{"compound": "Ni2MnIn", "space_group": "Fm-3m, no. 225", "method": "DFT (PBE)", "formation energy [eV atom⁻¹]": -0.1, "measured": "formation enthalpy = -98 kJ/mol, or -0.254 eV per atom (give or take 0.021, by direct reaction calorimetry)"}